A neutral Sb vacancy (8-fold site) in KMg4Sb3 [P4/mmm] (32-atom cell) was studied in hybrid DFT (HSE06) (remark: doubtful), where its calculated width of the largest electronic gap close to EF equals 0.486 eV, its total spin magnetic moment of the cell equals 0.500 Bohr magnetons and its largest atomic spin magnetic moment equals 0.007 Bohr magnetons.

Within MGGAC, the point defect In_Mg in monoclinic Mg2TeO5 [#15] (25% In doping) is found to have a calculated width of the largest electronic gap close to EF of 2.310 eV and a calculated energy separation between the highest filled and lowest empty states of 0.000 eV.

The point defect Cd_Ag in monoclinic CsAgTeS3 [#14] (substituted fraction x = 1/4) was studied in DFT (LDA) (remark: doubtful), where its calculated width of the largest electronic gap close to EF equals 1.206 eV. In the lab, undoped CsAgTeS3 (β-KAgTeS3 type) shows a band gap of 2.4 eV.

Within DFT (r2SCAN), the point defect Cr_Zn in stannite-type Cu2ZnGeS4 (substituted fraction x = 1/5) is found to have a calculated width of the largest electronic gap close to EF of 0.369 eV and a calculated energy separation between the highest filled and lowest empty states of 0.369 eV. As measured, undoped Cu2ZnGeS4 (stannite, I-42m) has a band gap of 2.25 eV (300 K, direct).

Within HISS, the point defect P_Se in tetragonal MgSe [#136] (substituted fraction x = 1/16) (remark: doubtful) is found to have a calculated width of the largest electronic gap close to EF of 2.034 eV. As measured, undoped MgSe (zinc blende, F-43m) has a band gap of 4.05 eV (300 K).

Within DFT (r2SCAN), the point defect V_O (q = 0) (site 2 of 3) in monoclinic CaBiO3 [#15] (40 atoms/cell) is found to have a calculated width of the largest electronic gap close to EF of 1.111 eV and a calculated energy separation between the highest filled and lowest empty states of 1.111 eV.

The point defect Sc_Nb in trigonal Ba3SrNb2O9 [#164] (substituted fraction x = 1/4) was studied in PBE0 (remark: doubtful), where its calculated width of the largest electronic gap close to EF equals 2.448 eV.

The point defect V_As (q = 0) (site 6 of 6) in monoclinic Ga3Al5As8 [#8] (32 atoms/cell) was studied in r2SCAN+rVV10, where its calculated width of the largest electronic gap close to EF equals 0.429 eV and its calculated energy separation between the highest filled and lowest empty states equals 0.000 eV.

Within hybrid DFT (HSE06), the point defect Sb_Zn in tetragonal Hg2Zn2SeTe3 [#115] (substituted fraction x = 1/8) is found to have a calculated width of the largest electronic gap close to EF of 0.696 eV and a calculated energy separation between the highest filled and lowest empty states of 0.000 eV.

Within hybrid DFT (HSE06), the point defect Sb_Zn (next to 1 Se and 3 Te) in trigonal Zn2SeTe [#156] (substituted fraction x = 1/18) is found to have a calculated width of the largest electronic gap close to EF of 1.174 eV and a calculated energy separation between the highest filled and lowest empty states of 0.000 eV. Experimentally, undoped ZnSe0.5Te0.5 (alloy, F-43m) has a band gap of 2.12 eV.

Within hybrid DFT (HSE06), Sn substituting for Mg (12-fold site) in MgB7 [C2/m] (1 in 8) is found to have a calculated width of the largest electronic gap close to EF of 1.315 eV and a calculated energy separation between the highest filled and lowest empty states of 0.000 eV. Experiment gives undoped MgB7 (Imma) a band gap of 1.9 eV (single crystal, UV-vis spectroscopy).

The point defect F_i (q = 0) in rhombohedral RuGaF6 [#148] (32 atoms/cell) was studied in B3LYP, where its calculated width of the largest electronic gap close to EF equals 2.257 eV, its calculated energy separation between the highest filled and lowest empty states equals 2.257 eV, its total spin magnetic moment of the cell equals 3 Bohr magnetons and its largest atomic spin magnetic moment equals 0.738 Bohr magnetons.

Within hybrid DFT (HSE06), orthorhombic AgAlSSe [#24] is found to have a calculated width of the largest electronic gap close to EF of 2.670 eV and a calculated energy separation between the highest filled and lowest empty states of 2.670 eV.

A neutral H interstitial in BaRhO6I [P312] (27-atom cell) was studied in hybrid DFT (HSE06) (remark: doubtful), where its calculated width of the largest electronic gap close to EF equals 1.478 eV.

Within B3PW91, vanadium replacing Al in rhombohedral BiAlO3 (25% V doping) (remark: doubtful: the run may have ended in a false, metastable or unconverged electronic or spin state) is found to have a calculated width of the largest electronic gap close to EF of 1.288 eV and a calculated energy separation between the highest filled and lowest empty states of 0.000 eV.

Within hybrid DFT (HSE06), cubic Cs2LiBiCl6 [#225] is found to have a calculated width of the largest electronic gap close to EF of 4.627 eV and a calculated energy separation between the highest filled and lowest empty states of 4.627 eV.